Simulation summary

Crystal & Space group & Method & Result & measured \\
\hline
Be$_{2}$BrF$_{3}$ & #46 & DFT (r2SCAN) & D$_{calc}$ 2.48 g/cm^3 & - \\
Al$_{2}$NiYLi$_{2}$ & #63 & DFT-PBE & volume 19.0 Å^3/atom & - \\
Pt$_{2}$ThLu & #225 & DFT (r2SCAN) & D$_{calc}$ 14.96 g/cm^3; cohesive energy per atom 6.57 eV/atom; electronic DOS g(E$_{F}$) 0.794 per eV per atom & - \\
SrSO4 & I41/a & DFT (r2SCAN) & ion-clamped dielectric constant (r²SCAN) 2.71 & - \\
NbTi$_{2}$HfGe & #139 & DFT (r2SCAN) & largest atomic magnetic moment 0.68 μB; saturation magnetisation μ_0M_s 0.22 T; modulus of the electron spin polarization P(E$_{F}$) 5 %; energy of the lowest non-ferromagnetic order relative to the ferromagnetic state -1 meV per magnetic atom & - \\
Ta$_{3}$Hf$_{2}$Ni$_{2}$O$_{13}$ & #6 & DFT-PBE & D$_{calc}$ 7.27 g/cm^3; ΔE vs. competing phases 103 meV/atom; cohesive energy per atom 6.92 eV/atom; electronic DOS g(E$_{F}$) 0.14 per eV per atom & - \\
Mo3Be8Al & R3m & DFT (r2SCAN) & incompressibility 178 GPa & - \\
RbCrC$_{2}$O$_{6}$ & #148 & DFT (r2SCAN) & D$_{calc}$ 3.34 g/cm^3; cohesive energy per atom 5.51 eV/atom & - \\
Li2B2S5 & Fmm2 & DFT (r2SCAN) & volume 20.3 Å^3/atom & Li2B2S5 (Cmcm): volume = 19.45 Å³/atom (diffraction) \\
CrMg$_2$O$_6$Ru & P$\bar{3}$1c, #163 & r2SCAN+rVV10 & net spin moment 0.00 Bohr magnetons per atom & - \\
Co$_{2}$ReWB$_{2}$ & #26 & DFT (r2SCAN) & D$_{calc}$ 14.21 g/cm^3; ΔE vs. competing phases 4 meV/atom; cohesive energy per atom 6.53 eV/atom; electronic DOS g(E$_{F}$) 0.50 per eV per atom & - \\
Nb$_{2}$N & #164 & DFT (r2SCAN) & D$_{calc}$ 8.08 g/cm^3; cohesive energy per atom 6.80 eV/atom; electronic DOS g(E$_{F}$) 0.398 per eV per atom & Nb2N (hexagonal close-packed, P63/mmc): density = 8.31 g/cm³ \\